DFT results

According to r²SCAN, Y3PtAl3Ge2 in P-62m has a cell volume per atom of 19.8 A^3/atom. According to r2SCAN+rVV10, PtIr2(NH3)10Cl10 in #12 has a cell volume per atom of 10.7 A^3/atom. In experiments on it, the volume is 11.07 Å³/atom (294 K, diffraction). At the r²SCAN level, Tm2CoIn8 intermetallic in #123 shows a cell volume per atom of 22.4 A^3/atom. According to r²SCAN, Ca3Au2Al7 in R-3m has a cell volume per atom of 20.1 A^3/atom.